{"compound": "Zr2InC MAX phase", "method": "PET-OMat, Reuss's bound at 300 K, on a structure that the potential relaxed and DFT didn't", "bulk modulus B [GPa]": 106, "measured": "bulk modulus 127 GPa (211 MAX phase, hexagonal, powder, high-pressure XRD in DAC)"}